GGA-PBEsol predicts that PbFCl-type BaFBr (remark: without LO-TO splitting) has a highest zone-center phonon frequency of 262 cm-1.
PET-OMAD-S (machine-learned potential) gives YAl$_{2}$Hf$_{3}$C$_{5}$N in P1 (remark: without LO-TO splitting) a highest zone-center phonon frequency of 702 cm-1.
MACE-MPA-0 (machine-learned potential) predicts that AgSnCl$_{3}$ in P1 (remark: without LO-TO splitting) has a highest zone-center phonon frequency of 232 cm-1.
MACE-MPA-0 (machine-learned potential) predicts that Rh2Co3PtAl2 in Pmmm (remark: without LO-TO splitting) has a highest zone-center phonon frequency of 300 cm-1.
WC gives TaFe$_{2}$Al in P4/mmm (remark: without LO-TO splitting) a highest zone-center phonon frequency of 382 cm-1.
CHGNet 0.3.0+D3(BJ) (machine-learned potential) gives C$_{5}$H$_{10}$CdN$_{4}$O$_{4}$S$_{2}$ in P2$_{1}$2$_{1}$2$_{1}$ (remark: without LO-TO splitting) a highest zone-center phonon frequency of 3337 cm-1.
MACE-MPA-0 (machine-learned potential) gives CoPd5Ni6 in Pmm2 (remark: without LO-TO splitting) a highest zone-center phonon frequency of 268 cm-1.
EAM (force field) gives Fe$_{2}$PtNi$_{3}$ in R$\bar{3}$m (remark: without LO-TO splitting) a highest zone-center phonon frequency of 304 cm-1.
HISS predicts that NbW$_{4}$ in I4/m (remark: without LO-TO splitting) has a highest zone-center phonon frequency of 278 cm-1.
PET-OMat-S (machine-learned potential) predicts that NiWSb$_{2}$ in P6$_{3}$/mmc (remark: without LO-TO splitting) has a highest zone-center phonon frequency of 209 cm-1.
rev-vdW-DF2 gives SrPbZn2O2S2 in #156 (remark: without LO-TO splitting) a highest zone-center phonon frequency of 569 cm-1.
GGA-PBEsol predicts that Ga4AlBN6 in P3m1 (remark: without LO-TO splitting) has a highest zone-center phonon frequency of 1117 cm-1.
HSE06 predicts that La$_{2}$CoLiC in P4/mmm (remark: without LO-TO splitting) has a highest zone-center phonon frequency of 663 cm-1.
GGA-PBEsol predicts that Pb$_{3}$SeO$_{6}$ in R$\bar{3}$ (remark: without LO-TO splitting) has a highest zone-center phonon frequency of 615 cm-1.
PET-OMAD-S (machine-learned potential) predicts that B$_{2}$NP in Pmn2$_{1}$ (remark: without LO-TO splitting) has a highest zone-center phonon frequency of 995 cm-1.
GGA-PBEsol predicts that Pb$_{2}$LaBiO$_{6}$ in C2/m (remark: without LO-TO splitting) has a highest zone-center phonon frequency of 597 cm-1.
LDA gives SnSSe in P6$_{3}$mc ((0001) biaxial strain, ε = +2%) (remark: without LO-TO splitting) a highest zone-center phonon frequency of 307 cm-1.
MACE-MPA-0 (machine-learned potential) predicts that LiK4RbAs2 in R-3m, no. 166 (remark: without LO-TO splitting) has a highest zone-center phonon frequency of 477 cm-1.
GFN1-xTB (tight binding) gives TaSi5Ge6 in C222 (remark: without LO-TO splitting) a highest zone-center phonon frequency of 331 cm-1.
PET-OMat-S (machine-learned potential) predicts that Hf$_{2}$VNiSi$_{4}$ in Pmm2 (remark: doubtful: it relaxed to a cell whose proportions differ from the given one's by over 8%; without LO-TO splitting) has a highest zone-center phonon frequency of 432 cm-1.
SevenNet-0 (machine-learned potential) gives MnRh2In in P4/mmm (+2% biaxial strain in the (001) plane, other dimensions held) (remark: without LO-TO splitting) a highest zone-center phonon frequency of 198 cm-1.
GGA-PBEsol gives Ir7Pb in Fm-3m (remark: without LO-TO splitting) a highest zone-center phonon frequency of 212 cm-1.
GGA-PBEsol predicts that CuTlTe2 in P-4m2 (remark: without LO-TO splitting) has a highest zone-center phonon frequency of 173 cm-1.
PET-MAD-S 1.6+D3(BJ) (machine-learned potential) predicts that Bi2Te2ICl in P3m1 (remark: without LO-TO splitting) has a highest zone-center phonon frequency of 191 cm-1.
PET-OMat-S (machine-learned potential) predicts that Cd$_{6}$S$_{5}$Te in R3 (remark: without LO-TO splitting) has a highest zone-center phonon frequency of 269 cm-1.
PET-OMAD-S (machine-learned potential) gives Hf4Mo in Fmmm (remark: without LO-TO splitting) a highest zone-center phonon frequency of 191 cm-1.
GGA-PBEsol predicts that Cd$_{3}$In in Pm$\bar{3}$m (remark: without LO-TO splitting) has a highest zone-center phonon frequency of 123 cm-1.
PET-OMat-S (machine-learned potential) predicts that V$_{5}$IrSi$_{2}$ in P$\bar{4}$m2 (remark: without LO-TO splitting) has a highest zone-center phonon frequency of 382 cm-1.
Stillinger-Weber (force field) predicts that CdHg$_{3}$Zn$_{4}$Se$_{8}$ in P3m1 (remark: without LO-TO splitting) has a highest zone-center phonon frequency of 321 cm-1.
HSE06 predicts that Mg$_{4}$LaGe$_{3}$ in P4/mmm (remark: without LO-TO splitting) has a highest zone-center phonon frequency of 302 cm-1.
r2SCAN+D3(BJ) predicts that C$_{3}$H$_{6}$N$_{6}$O$_{5}$ in P2$_{1}$/c (at p = 6 GPa) (remark: without LO-TO splitting) has a highest zone-center phonon frequency of 3610 cm-1.
GGA-PBEsol predicts that hexagonal La2O3 in P-3m1 (+2% uniaxial strain along [11-20]) (remark: without LO-TO splitting) has a highest zone-center phonon frequency of 439 cm-1. Experimentally, unstrained La2O3 (P-3m1) has a highest zone-centre phonon of 408 cm⁻¹ (single crystal, Raman spectroscopy).